[GW (G0W0 from HSE06)] NaGaCl3Br (Cm), -2.4% uniaxial strain along [010]: theoretical smallest direct gap = 7.223 eV
[DFT (LDA)] cinnabar-type mercury selenide: onset of strong absorption (10 per μm) = 1.900 eV, reflectance at 589 nm = 46.85 %, refractive index at 589 nm = 4.962, extinction coefficient at 589 nm = 1.342, refractive index at 193 nm = 1.149, extinction coefficient at 193 nm = 1.611 [observed: HgSe (F-43m): refractive index = 3.46 (at 589 nm)]
[LAK] SrMgSn2Se4 (Cmmm, No. 65): theoretical band gap = 0.16 eV
[DFT (r2SCAN)] LuGaO3 (Imma): bulk modulus = 172 GPa
[SevenNet-l3i5 (machine-learned potential)] MnFe6Ge6 (P6/mmm, No. 191): volume = 13.5 Å³ per atom
[MACE-MPA-0 (machine-learned potential)] NdCo2Cd (Pmma, No. 51): formation energy = -0.11 eV per atom
[DFT-PBEsol] Ta5Rh (Cmmm, No. 65), +3% uniaxial strain along [100]: energy relative to the unstrained cell = 7.286 meV/atom, uniaxial stress, positive in tension = 5.103 GPa
[DFT (r2SCAN)] Ca2PdAu3In2 (P3m1, No. 156), +2% biaxial strain in the (0001) plane, other dimensions held: density of states within about 0.2 eV of the Fermi level = 0.457 states/eV per atom, mean in-plane stress, positive in tension = 3.495 GPa
[hybrid DFT (HSE06)] MgZn4Se4Te (R3m, No. 160): theoretical smallest direct gap = 1.364 eV
[DFT-PBEsol] CeSeF (P4/nmm, No. 129): density of states within about 0.2 eV of the Fermi level = 2.510 states/eV per atom, spin polarisation near the Fermi level = 96.93 %, largest spin moment on one atom = 0.911 μB
[PET-OMat-S (machine-learned potential)] chromium diboride (R-3m, No. 166): volume = 7.9 Å³ per atom [observed: CrB2 (P6/mmm): volume = 7.82 Å³/atom (diffraction)]
[DFT-PBEsol] sodium bismuth sulfide (P4/mmm, No. 123): density = 5.494 g/cm³, mean distance to the nearest neighbour = 2.748 Å, lattice constant a = 4.035 Å, lattice constant c = 5.496 Å, shortest distance from Bi to another atom = 2.748 Å